Calculated properties

In2SiBi2 (C2/m, #12) by PET-OMat-S (machine-learned potential) => enthalpy of formation 0.23 eV atom⁻¹
HfTiGa2 (P4/mmm, #123) by GGA-PBEsol => enthalpy of formation -0.48 eV atom⁻¹
Sr4SSe3 (P4/mmm) by SCAN (remark: doubtful: it includes the strain energy of another functional's geometry) => enthalpy of formation -2.37 eV atom⁻¹
Fr2ZnF4 (I4/mmm, #139) by r²SCAN => enthalpy of formation -2.78 eV atom⁻¹
Hf2Zr2Se4STe3 (Pm, #6) by rVV10 => enthalpy of formation -1.15 eV atom⁻¹
TiSnS3Se (C2/m, #12) by PET-OMAD-S (machine-learned potential) => enthalpy of formation -0.79 eV atom⁻¹
CsKRb2Mg4Sb4 (I4mm, #107) by PET-OMat-S (machine-learned potential) => enthalpy of formation -0.57 eV atom⁻¹
HfPd (P4/nmm, #129) by GGA-PBEsol => enthalpy of formation -0.64 eV atom⁻¹ [measured: HfPd (Cmcm): formation enthalpy = -134.8 kJ/mol, or -0.6986 eV/atom (high-temperature mixing calorimetry at 1400 K)]
Ta8SiC3 (P-3m1, #164) by GGA-PBEsol => enthalpy of formation -0.34 eV atom⁻¹
MgCd3S2Te2 (Fmm2) by r²SCAN => enthalpy of formation -0.82 eV atom⁻¹
Ti4CuGa (I422, #97) by LDA (remark: doubtful: it includes the strain energy of another functional's geometry) => enthalpy of formation -0.14 eV atom⁻¹
Hf2CAs (P63/mmc, #194) by GGA-PBEsol => enthalpy of formation -1.04 eV atom⁻¹